Simulation summary

Crystal, Space group, Functional, Bulk modulus B_0 [GPa], measured
WNi3, Pmmn, r²SCAN+rVV10, 281, -
orthorhombic lanthanum chromite, -, r2SCAN, 186, bulk modulus = 188 GPa (high-pressure neutron powder diffraction at room temperature)